Within GGA-PBEsol, Y$_{8}$AsP$_{3}$Sb$_{4}$ (I4/mmm, no. 139) is found to have a volume per atom of 25.6 Å³/atom.

Within GGA-PBEsol, Ta3WCo8 (R3m) (no spin) is found to have a volume per atom of 12.1 Å³/atom.

bismuth tantalate (BiTaO$_{4}$) (Cmc2$_{1}$, no. 36) was studied in r²SCAN, where its volume per atom equals 13.9 Å³/atom. As measured, BiTaO4 (Pnna) has a volume of 13.72 Å³/atom (diffraction).

Within r²SCAN, MgCdZn$_{2}$S$_{4}$ (R3m, no. 160) ((0001) plane strained biaxially by -0.75%) is found to have a volume per atom of 21.5 Å³/atom.

marcasite-type NiSe2 (Pnnm) was studied in optB88-vdW, where its volume per atom equals 18.3 Å³/atom. In experiments on NiSe2 (Pa-3), the volume is 17.67 Å³/atom (diffraction).

Within DFT-LDA, calcium telluride (CaTe) (Pm-3m, no. 221) (at 1 GPa) is found to have a volume per atom of 27.1 Å³/atom. Experiment gives CaTe (Fm-3m) at ambient pressure a volume of 31.93 Å³/atom (diffraction).

Within DFT-LDA, H$_{2}$Zn$_{2}$O$_{3}$ (P-3m1, no. 164) is found to have a volume per atom of 8.0 Å³/atom.

ZrNb2Pt (Ama2) (at 3 GPa) was studied in PET-MAD-S 1.6 (machine-learned potential), where its volume per atom equals 17.8 Å³/atom.

Within r²SCAN, HfFeAl$_{5}$ (P4/mmm, no. 123) (at 2.5 GPa) is found to have a volume per atom of 15.5 Å³/atom.

Rb$_{4}$TlH$_{5}$ (R-3m, no. 166) was studied in SevenNet-0 (machine-learned potential), where its volume per atom equals 25.7 Å³/atom.

Within PET-MAD-S 1.6 (machine-learned potential), Y$_{6}$N$_{5}$F (C2/m, no. 12) ((001) plane strained biaxially by +1%) is found to have a volume per atom of 15.0 Å³/atom.

Within GGA-PBEsol, HfTa$_{3}$C$_{4}$ (C2/m, no. 12) is found to have a volume per atom of 11.2 Å³/atom.

CdI2-type hafnium diselenide was studied in DFT-LDA, where its volume per atom equals 23.1 Å³/atom.

Within GGA-PBEsol, β-NaFeO2-type magnesium silicon nitride (+0.8% axial strain in the [001] direction) is found to have a volume per atom of 10.7 Å³/atom.

Heusler FeCo$_{2}$Ga was studied in r²SCAN, where its volume per atom equals 11.4 Å³/atom. As measured, it has a volume of 11.80 Å³/atom (diffraction).

Within HSE, BaPbMnO$_{4}$ (I4mm, no. 107) is found to have a volume per atom of 14.1 Å³/atom.

La2FeScSe6 (Fm-3m) (at 2 GPa) was studied in GGA-PBEsol, where its volume per atom equals 22.3 Å³/atom.

Within HSE, RbAlI$_{4}$O$_{12}$ (C2, no. 5) is found to have a volume per atom of 17.1 Å³/atom.

Within GGA-PBEsol, Co$_{2}$InGe (Fm-3m, no. 225) is found to have a volume per atom of 13.3 Å³/atom.

cubic nickel diphosphide (Pa-3, no. 205) was studied in rSCAN, where its volume per atom equals 13.4 Å³/atom. When NiP2 (C2/c) is measured, the volume is 14.59 Å³/atom (diffraction).

Within PET-MAD-S 1.6+D3(BJ) (machine-learned potential), CuInBr$_{4}$ (C2/m, no. 12) ((100) plane strained biaxially by +2.4%) is found to have a volume per atom of 27.2 Å³/atom.

Within r²SCAN, Ti$_{2}$CoSi$_{2}$ (P4/mbm, no. 127) is found to have a volume per atom of 13.6 Å³/atom.

molybdenum monoarsenide (MoAs) (Cmcm, no. 63) was studied in SevenNet-0 (machine-learned potential), where its volume per atom equals 16.1 Å³/atom.

Co$_{3}$RuNi$_{4}$ (P4/mmm, no. 123) was studied in GGA-PBEsol, where its volume per atom equals 10.8 Å³/atom.

Within r²SCAN, Ru$_{3}$AlCo$_{3}$ (R3m, no. 160) (remark: not the ground state; doubtful) is found to have a volume per atom of 12.9 Å³/atom.

Within BLYP, LiZrIrSn (F-43m) is found to have a volume per atom of 17.9 Å³/atom.

Sn5S2Se2Te (R3m) (at 2 GPa) was studied in r²SCAN, where its volume per atom equals 26.1 Å³/atom.

LaLiIn$_{5}$ (P4/mmm, no. 123) was studied in BEEF-vdW, where its volume per atom equals 26.7 Å³/atom.

carbon disulfide (CS$_{2}$) (Cmce, no. 64) was studied in r2SCAN+D4, where its volume per atom equals 26.1 Å³/atom.

Within GGA-PBEsol, In$_{2}$Ge$_{2}$Te$_{7}$ (C2/m, no. 12) is found to have a volume per atom of 35.8 Å³/atom.

Cu$_{5}$AgSe (P4/mmm, no. 123) was studied in HSE, where its volume per atom equals 14.8 Å³/atom.

Within PET-OMat-S (machine-learned potential), TaWIrCo$_{5}$ (Amm2, no. 38) is found to have a volume per atom of 12.4 Å³/atom.